{"formula": "Cs2HfClBr5", "sg": "I4mm, tetragonal", "xc": "HSE06", "volume [Å³ per atom]": 37.6}
{"formula": "Li2MnSiSe4", "sg": "I-42m, tetragonal", "case": "+2.25% biaxial strain in the (001) plane", "xc": "PBEsol", "volume [Å³ per atom]": 22.9}
{"formula": "intermetallic Lu4ScGa5", "sg": "P4/mmm, tetragonal", "xc": "r²SCAN", "volume [Å³ per atom]": 20.4}
{"formula": "GaB2NSb2", "sg": "P3m1", "xc": "LDA", "volume [Å³ per atom]": 15.7}
{"formula": "intermetallic ZrAu2Al", "sg": "P63/mmc, hexagonal", "case": "-1.6% biaxial strain in the (0001) plane", "xc": "PBEsol", "volume [Å³ per atom]": 17.8}
{"formula": "cadmium mercury telluride (Cd3HgTe4)", "sg": "Fmm2, orthorhombic", "case": "-0.75% uniaxial strain along [110]", "xc": "PET-OMat-S (machine-learned potential)", "volume [Å³ per atom]": 36.4}
{"formula": "intermetallic MoPd4Ag", "sg": "Pmmm, orthorhombic", "case": "-1.2% biaxial strain in the (010) plane", "xc": "PBEsol", "volume [Å³ per atom]": 14.7}
{"formula": "CuInSn2O6", "sg": "R3", "case": "+2% uniaxial strain along [11-20]", "xc": "MACE-MPA-0 (machine-learned potential)", "volume [Å³ per atom]": 12.9}
{"formula": "intermetallic Ba2Ni4Zn3Ga", "sg": "P-4m2, tetragonal", "xc": "PBEsol", "volume [Å³ per atom]": 18.3}
{"formula": "PtGeO2", "sg": "P4/nmm, tetragonal", "xc": "rev-vdW-DF2", "volume [Å³ per atom]": 13.0}
{"formula": "intermetallic TiMn2Fe5", "sg": "I4/mmm, tetragonal", "case": "-1.5% biaxial strain in the (001) plane", "xc": "SevenNet-l3i5 (machine-learned potential)", "volume [Å³ per atom]": 11.3}
{"formula": "intermetallic La4Ag2PbGa", "sg": "R-3m, rhombohedral", "case": "+3.6% uniaxial strain along [11-20]", "xc": "PBEsol", "volume [Å³ per atom]": 27.6}
{"formula": "Ta2Cr3Fe", "sg": "R-3m", "xc": "PET-OMat-S (machine-learned potential)", "volume [Å³ per atom]": 13.6}
{"formula": "Zr2NiGeSi", "sg": "C2/m", "case": "-2.4% biaxial strain in the (001) plane", "xc": "HSE06", "volume [Å³ per atom]": 15.8}
{"formula": "Cd2NiC10N4O8H14Cl4", "sg": "P-1, triclinic", "xc": "r²SCAN", "volume [Å³ per atom]": 12.2}
{"formula": "yttrium titanium germanide (YTiGe)", "sg": "I4/mmm, tetragonal", "xc": "r²SCAN", "volume [Å³ per atom]": 21.2, "expt.": "volume = 20.85 Å³/atom (diffraction)"}